| Formula | Space group | System | Theory | Remark | Result | experimental value |
|---|---|---|---|---|---|---|
| AgIn | No. 221 | - | DFT (PBEsol) | doubtful: it includes the strain energy of another functional's geometry | ΔE<sub>f</sub> 0.06 eV/atom | - |
| K<sub>3</sub>Mo<sub>2</sub>O<sub>7</sub>I | No. 194 | - | TPSS | doubtful | electron effective mass m* 4.11 m₀ | - |
| K<sub>3</sub>TaO<sub>8</sub> | No. 121 | ε<sub>biax</sub> = +1.6% in the (001) plane | SCAN | doubtful | orientationally averaged effective hole mass (harmonic average) 4.089 m₀ | - |
| ordered HfS<sub>1.5</sub>Se<sub>0.5</sub> | No. 156 | - | hybrid DFT (HSE06) | - | computed minimum direct band gap 2.191 eV | - |
| Ni2AuAg | Pmm2 | - | DFT (PBE) | doubtful: it includes the strain energy of another functional's geometry | ΔE<sub>f</sub> 0.27 eV/atom | - |
| Hf2BO | R-3m | on the lattice of Hf2CO | DFT (PBEsol) | - | computed energy band gap 0.00 eV | - |
| ordered Ga<sub>0.5</sub>Al<sub>0.5</sub>As<sub>0.5</sub>Sb<sub>0.5</sub> | No. 156 | +5.4% [1-100]/[0001] shear strain | WC | - | computed energy band gap 0.00 eV | - |
| Zr<sub>6</sub>NbN<sub>7</sub> | No. 166 | -1.5% biaxial strain in (0001), no Poisson relaxation | AM05 | - | computed energy band gap 0.00 eV | - |
| W<sub>3</sub>TaS<sub>5</sub>Se<sub>3</sub> | No. 156 | - | optB88-vdW | - | electronic density of states near the Fermi level (within about 0.4 eV) 0.221 states/eV per atom | - |
| body-centered tetragonal ZnO | - | ε<sub>biax</sub> = +2% in the (001) plane | DFT (PBEsol) | doubtful | frequency of the lowest Γ-point optical mode (negative values denote imaginary frequencies) 59.00 1/cm; mean electronic dielectric constant ε<sub>∞</sub> 5.551; directionally averaged long-wavelength refractive index 2.356 | unstrained ZnO (P63mc): refractive index = 2.02; unstrained ZnO (wurtzite, P63mc): electronic permittivity = 3.72 (low temperature) |
| GaAlN2 | P3m1 | - | DFT (PBEsol) | - | average volume per atom 10.9 A^3/atom | - |
| MnTe | Fm-3m | - | DFT (PBE) | not the ground state | magnetization M 2.13 μB/atom | - |
| half-Heusler YNiBi | No. 216 | ε<sub>biax</sub> = +1.5% in the (001) plane | revPBE | - | average volume per atom 23.5 A^3/atom | - |
| ZrNb<sub>4</sub>VN<sub>6</sub> | No. 156 | under an applied pressure of 12 GPa | PET-OMat-S (machine-learned potential) | - | average volume per atom 10.4 A^3/atom | - |
| ordered AlTe<sub>0.5</sub>Se<sub>0.25</sub>S<sub>0.25</sub> | No. 156 | ε<sub>biax</sub> = +1.5% in the (0001) plane | CHGNet 0.3.0+D3(BJ) (machine-learned potential) | without LO-TO splitting | maximum zone-center phonon frequency (no LO-TO splitting) 389 1/cm | - |
| Mg<sub>3</sub>P<sub>2</sub> | No. 224 | ε<sub>biax</sub> = -0.75% in the (111) plane | SevenNet-0 (machine-learned potential) | - | average volume per atom 21.9 A^3/atom | unstrained Mg3P2 (Pn-3m): volume = 20.75 Å³/atom (diffraction) |